Calculated properties

Calculations on La2(HPO3)3 (Pnma) with r²SCAN yield a rate of change of the band gap with pressure of 66.4 meV/GPa, a calculated band gap volume deformation potential of -4.36 eV, a calculated volume deformation potential of the minimum direct band gap of -4.48 eV and a bulk modulus of elasticity of 65.7 GPa.
Experiment gives NbO2 (tetragonal, I41/a) a bulk modulus of 234.19 GPa (296 K, isothermal, Hill average from single-crystal constants, ultrasonic pulse). With r²SCAN, we obtain for NbO2 (P21/c) a rate of change of the band gap with pressure of -4.1 meV/GPa, a calculated band gap volume deformation potential of 0.92 eV, a calculated volume deformation potential of the minimum direct band gap of 1.77 eV and a bulk modulus of elasticity of 228 GPa.
Calculations on InF3 (Pnma) with r²SCAN yield a rate of change of the band gap with pressure of 52.7 meV/GPa, a calculated band gap volume deformation potential of -0.92 eV, a calculated volume deformation potential of the minimum direct band gap of -1.21 eV and a bulk modulus of elasticity of 17.4 GPa.
With r²SCAN+rVV10, we obtain for C12H14I6N2 (P-1) a rate of change of the band gap with pressure of -70.8 meV/GPa, a calculated band gap volume deformation potential of 0.77 eV, a calculated volume deformation potential of the minimum direct band gap of 0.52 eV and a bulk modulus of elasticity of 10.9 GPa.
With r²SCAN, we obtain for RbCuC2 (P42/mmc) a rate of change of the band gap with pressure of -103 meV/GPa, a calculated band gap volume deformation potential of 1.76 eV, a calculated volume deformation potential of the minimum direct band gap of 1.76 eV and a bulk modulus of elasticity of 17.2 GPa.
Calculations on Ba5V5O14 (C2) with r²SCAN+U yield a rate of change of the band gap with pressure of 14.5 meV/GPa, a calculated band gap volume deformation potential of -1.51 eV, a calculated volume deformation potential of the minimum direct band gap of -1.49 eV, a logarithmic volume derivative of the magnetic moment of 0.13 and a bulk modulus of elasticity of 104 GPa.
With r²SCAN, we obtain for AlTi2V2S8 (Imm2) a rate of change of the band gap with pressure of -21.1 meV/GPa, a calculated band gap volume deformation potential of 1.50 eV, a calculated volume deformation potential of the minimum direct band gap of 1.50 eV, a logarithmic volume derivative of the magnetic moment of 0.21 and a bulk modulus of elasticity of 70.9 GPa.
In the lab, CoFe2O4 (Fd-3m) shows a bulk modulus of 179.4 GPa (inverse spinel, 298 K, reciprocal of measured compressibility). With r²SCAN+U, we obtain for cubic spinel CoFe2O4 a rate of change of the band gap with pressure of -21.5 meV/GPa, a calculated band gap volume deformation potential of 3.94 eV, a calculated volume deformation potential of the minimum direct band gap of 2.14 eV, a logarithmic volume derivative of the magnetic moment of 0.12 and a bulk modulus of elasticity of 183 GPa.
Calculations on BaLaAuTeSe2 (Cmcm) with r²SCAN+rVV10 yield a rate of change of the band gap with pressure of 18.1 meV/GPa, a calculated band gap volume deformation potential of -0.69 eV, a calculated volume deformation potential of the minimum direct band gap of -1.07 eV and a bulk modulus of elasticity of 38.1 GPa.
Calculations on LiCdBO3 (P-1) with r²SCAN yield a rate of change of the band gap with pressure of 47.0 meV/GPa, a calculated band gap volume deformation potential of -3.76 eV, a calculated volume deformation potential of the minimum direct band gap of -1.97 eV and a bulk modulus of elasticity of 80.1 GPa.
With r²SCAN, we obtain for SrAgScSe2S (Cmcm) a rate of change of the band gap with pressure of -29.1 meV/GPa, a calculated band gap volume deformation potential of 1.64 eV, a calculated volume deformation potential of the minimum direct band gap of 1.10 eV and a bulk modulus of elasticity of 56.4 GPa.
With r²SCAN+U, we obtain for olivine LiNiAsO4 a rate of change of the band gap with pressure of 1.2 meV/GPa, a calculated band gap volume deformation potential of -0.13 eV, a calculated volume deformation potential of the minimum direct band gap of 0.08 eV, a logarithmic volume derivative of the magnetic moment of 0.03 and a bulk modulus of elasticity of 101 GPa.
Calculations on Sr2LaAgTe4 (P2/m) with r²SCAN+rVV10 yield a rate of change of the band gap with pressure of -64.2 meV/GPa, a calculated band gap volume deformation potential of 2.71 eV, a calculated volume deformation potential of the minimum direct band gap of 2.10 eV and a bulk modulus of elasticity of 42.3 GPa.
Calculations on RbMgScTe3 (P21/m) with r²SCAN+rVV10 yield a rate of change of the band gap with pressure of -60.5 meV/GPa, a calculated band gap volume deformation potential of 1.21 eV, a calculated volume deformation potential of the minimum direct band gap of 1.21 eV and a bulk modulus of elasticity of 19.9 GPa.
Calculations on CaTi(PO4)2 (C2/c) with r²SCAN yield a rate of change of the band gap with pressure of 7.8 meV/GPa, a calculated band gap volume deformation potential of -0.56 eV, a calculated volume deformation potential of the minimum direct band gap of -0.40 eV and a bulk modulus of elasticity of 72.5 GPa.
Calculations on CuZn2InSe4 (I-42m) with r²SCAN yield a rate of change of the band gap with pressure of 57.5 meV/GPa, a calculated band gap volume deformation potential of -3.65 eV, a calculated volume deformation potential of the minimum direct band gap of -3.65 eV and a bulk modulus of elasticity of 63.5 GPa.
As measured, B6P (R-3m) has a bulk modulus of 192 GPa (rhombohedral, alpha-boron related, powder, 300 K, synchrotron X-ray diffraction in diamond anvil cell). Calculations on B6P (R-3m) with r²SCAN yield a rate of change of the band gap with pressure of 7.2 meV/GPa, a calculated band gap volume deformation potential of -1.48 eV, a calculated volume deformation potential of the minimum direct band gap of -0.26 eV and a bulk modulus of elasticity of 207 GPa.
Calculations on AgBiW2O8 (I-4) with r²SCAN yield a rate of change of the band gap with pressure of -22.9 meV/GPa, a calculated band gap volume deformation potential of 2.06 eV, a calculated volume deformation potential of the minimum direct band gap of 1.40 eV and a bulk modulus of elasticity of 90.0 GPa.
With r²SCAN, we obtain for AgCu2PS4 (Pmn21) a rate of change of the band gap with pressure of 52.9 meV/GPa, a calculated band gap volume deformation potential of -4.09 eV, a calculated volume deformation potential of the minimum direct band gap of -4.50 eV and a bulk modulus of elasticity of 77.2 GPa.
With r²SCAN+U, we obtain for BiMoF6 (R-3) a rate of change of the band gap with pressure of -47.3 meV/GPa, a calculated band gap volume deformation potential of 0.60 eV, a calculated volume deformation potential of the minimum direct band gap of -0.04 eV, a logarithmic volume derivative of the magnetic moment of 0.00 and a bulk modulus of elasticity of 12.6 GPa.
Calculations on MnH2CPO6 (C2/m) with r²SCAN+U yield a rate of change of the band gap with pressure of -125 meV/GPa, a calculated band gap volume deformation potential of 7.01 eV, a calculated volume deformation potential of the minimum direct band gap of 6.69 eV, a logarithmic volume derivative of the magnetic moment of 0.02 and a bulk modulus of elasticity of 56.1 GPa.
Calculations on Cu3TaTe2S2 (Cmm2) with r²SCAN yield a rate of change of the band gap with pressure of -33.2 meV/GPa, a calculated band gap volume deformation potential of 1.29 eV, a calculated volume deformation potential of the minimum direct band gap of 1.76 eV and a bulk modulus of elasticity of 38.7 GPa.
Calculations on V2Te2O9 (P21/c) with r²SCAN yield a rate of change of the band gap with pressure of -24.8 meV/GPa, a calculated band gap volume deformation potential of 0.83 eV, a calculated volume deformation potential of the minimum direct band gap of 0.76 eV and a bulk modulus of elasticity of 33.6 GPa.
With r²SCAN, we obtain for LaAl(BO3)2 (R-3) a rate of change of the band gap with pressure of 37.7 meV/GPa, a calculated band gap volume deformation potential of -5.79 eV, a calculated volume deformation potential of the minimum direct band gap of -5.06 eV and a bulk modulus of elasticity of 154 GPa.